Formula  Symmetry  Case  Method  Remark  Result  measured
NiNb2S4Se2  C2/m  -  HSE06+D3(BJ)  -  theoretical band gap 0.00 eV  -
NbPt3  I4/mmm  +2.4% equibiaxial strain in (001), other strain components zero  AM05  doubtful: the average over energy may be far from the value at the Fermi level itself, and can even change the other way  density of states within about 0.2 eV of the Fermi level 0.534 states/eV per atom  -
TiNi5  Cmmm  -  GGA-PBEsol  without LO-TO splitting  highest zone-center phonon 282 cm-1  -
NiPtIr12  P-1  -  PET-OMat-S (machine-learned potential)  -  shear modulus (Hill average) 184.6 GPa; Young's modulus (Hill average) 463.5 GPa; Poisson's ratio (Hill average) 0.256; longitudinal speed of sound in a polycrystal 5.157 km/s; transverse speed of sound in a polycrystal 2.955 km/s; elastic Debye temperature 402.0 K  -
ZrFeSi  P4/nmm  -  HISS  -  elastic constant C33 244.6 GPa; elastic constant C44 79.03 GPa; Poisson's ratio (Hill average) 0.224; longitudinal speed of sound in a polycrystal 6.803 km/s; transverse speed of sound in a polycrystal 4.059 km/s; elastic Debye temperature 540.8 K  -
Mg2MoInO6  R3  biaxially strained by +2% in the (0001) plane  MS1  -  magnetic moment 0.10 μB/atom  -
Ir5Pt  Cmmm  -  SevenNet-l3i5 (machine-learned potential)  -  shear modulus (Hill average) 103.7 GPa; Young's modulus (Hill average) 281.4 GPa; Poisson's ratio (Hill average) 0.357; longitudinal speed of sound in a polycrystal 4.641 km/s; transverse speed of sound in a polycrystal 2.187 km/s; elastic Debye temperature 298.7 K  -
Nb8Rh  I4/mmm  -  r2SCAN+D3(BJ)  -  volume 17.2 Å³/atom  -
MgCdHg2Se4  P3m1  P3m1 ordering, 30% unlike pairs  SCAN+rVV10  doubtful: the gap is so narrow that the bands may be crossed or inverted  theoretical band gap 0.06 eV  -
In2Al3As4Sb  Imm2  -  r2SCAN meta-GGA  -  theoretical smallest direct gap 1.136 eV  -
CoPdNi6  P-6m2  -  PET-OMat-S (machine-learned potential)  -  bulk modulus 194 GPa  -
ScAuSnS3  Cmcm  -  HSE06 hybrid DFT  -  theoretical band gap 1.03 eV  -
Ir2Ni  P-3m1  -  vdW-DF2  -  density of states within about 0.2 eV of the Fermi level 1.563 states/eV per atom; mean Fermi velocity 3.435 10⁵ m/s  -
Ag3In  I4/mmm  -0.8% uniaxial deformation along [001]  GGA-PBEsol  -  density of states within about 0.2 eV of the Fermi level 0.284 states/eV per atom; mean Fermi velocity 12.98 10⁵ m/s; energy relative to the unstrained cell 0.055 meV/atom; uniaxial stress, positive in tension -0.292 GPa  -
K6Fe2O5  Cm  +1.6% uniaxial strain along [001], other dimensions held  HSE06 hybrid DFT  -  theoretical smallest direct gap 2.805 eV; largest spin moment on one atom 3.575 μB; energy relative to the unstrained cell 0.600 meV/atom; uniaxial stress, positive in tension 0.691 GPa  -
Mo2NbTe6  C2/m  -  r2SCAN+rVV10  -  volume 26.7 Å³/atom  -
C16H10ZnN4S4  C2  -  r2SCAN+D3(BJ)-ATM  -  theoretical smallest direct gap 2.997 eV  -
Sc2AsSb  P63/mmc  -  HSE06 hybrid DFT  doubtful: it includes the strain energy of another functional's geometry  formation energy -1.37 eV/atom  -
double perovskite barium yttrium niobate  -  biaxially strained by +2.4% in the (001) plane  GGA-PBEsol  without LO-TO splitting  highest zone-center phonon 779 cm-1  unstrained Ba2YNbO6 (Fm-3m): highest zone-centre phonon 806 cm⁻¹ (powder, Raman)
TiCoAl2  P4/mmm  -  r2SCAN meta-GGA  -  volume 13.6 Å³/atom  -
NaCu2AsSe4  P-42m  -  PET-OMAD-S (machine-learned potential)  without LO-TO splitting  highest zone-center phonon 217 cm-1  -
Ta2CrFe  Pm-3m  -  MACE-MPA-0 (machine-learned potential)  -  transverse speed of sound in a polycrystal 2.834 km/s; elastic Debye temperature 386.6 K  -
CsLiTeBr4Cl2  C2  4 GPa  GGA-PBEsol  doubtful  hole mass (harmonic mean over directions) 2.016 m_e  -
La7YO12  Pm  biaxially strained by +1.6% in the (001) plane  PET-OMat-S (machine-learned potential)  -  energy relative to the unstrained cell 4.325 meV/atom; mean in-plane stress, positive in tension 2.662 GPa  -